Computed values

Cs2TiCl3Br3 (space group R3m, No. 160), at 3 gigapascals
functional: PBE
average volume per atom: 28.3 Å^3/atom

Zr2SnPtSe8 (zirconium tin platinum selenide), two-dimensional structure, -0.8% uniaxial strain along the shortest lattice vector
functional: GFN1-xTB (tight binding)
energy relative to the unstrained structure: 0.340 meV atom⁻¹
2D uniaxial stress σ (positive in tension): -0.311 N/m

TiVO4 (titanium vanadium oxide) (space group Cmmm, No. 65), -2.4% biaxial strain in (100), no Poisson relaxation
functional: PBE
calculated energy band gap: 0.00 eV

AgCuHgI4 (silver copper mercury iodide) (space group P222, No. 16)
functional: GFN1-xTB (tight binding)
incompressibility: 17 GPa

zinc telluride (space group F-43m, No. 216)
functional: PBEsol+U
calculated min. direct gap: 1.459 eV
experiment: band gap 2.26 eV

ordered Sn0.4Si0.1Ge0.5 (space group Imm2, No. 44)
functional: rev-vdW-DF2
ΔE_f: 0.07 eV/atom

Zr2Si3C3Sn2 (space group R3m, No. 160)
functional: LDA
ΔE_f: 0.21 eV/atom

Ca2BiTaO6 (calcium bismuth tantalum oxide) (space group P4/mmm, No. 123)
functional: LDA
remark: doubtful: it includes the strain energy of another functional's geometry
ΔE_f: -2.46 eV/atom

chalcopyrite magnesium silicon nitride (space group I-42d, No. 122), uniaxially strained by -1% along [001]
functional: revPBE
remark: doubtful: the differences between the cells may be largely numerical noise or rounding
m_e*: 0.43 m_0

niobium carbide (space group P-6m2, No. 187)
functional: PET-OMAD-S (machine-learned potential)
remark: without LO-TO splitting
highest optical phonon frequency at Γ: 471 cm-1
experiment: NbC (Fm-3m): zone-centre TO phonon 567 cm⁻¹ (zone-centre optical mode, TO and LO not distinguished)

SrMnGaF7 (strontium manganese gallium fluoride) (space group C2, No. 5)
functional: PBE+U
ΔE_f: -3.32 eV/atom

MnP-type NiSi (space group Pnma), +2.4% biaxial strain in the (100) plane
functional: PBE
calculated energy band gap: 0.00 eV
experiment: unstrained NiSi (Pnma): band gap 0 eV (metallic, no gap)

NbTi5C2N2 (space group C2, No. 5)
functional: vdW-DF2
average volume per atom: 12.6 Å^3/atom

WSeTe, two-dimensional structure, -0.5% in-plane biaxial strain
functional: PBEsol
mean NN distance: 2.588 angstrom
thickness d from the bottommost to the topmost atom: 3.502 angstrom
shortest bond length from Te to its first coordination sphere: 2.697 angstrom
longest Te bond length in the first coordination shell: 2.697 angstrom

TiMnB (titanium manganese boride) (space group Fmmm, No. 69)
functional: PBEsol
crystallographic density D_x: 6.287 g/cm3
mean NN distance: 2.222 angstrom
unit-cell parameter a: 4.370 angstrom
cell parameter along the b axis: 7.130 angstrom
unit-cell parameter c: 7.704 angstrom
mean distance between the titanium site and the 15 closest atoms: 2.586 angstrom

NaBaV2F11 (sodium barium vanadium fluoride) (space group I4/m, No. 87)
functional: PBE+U
ΔE_f: -3.19 eV/atom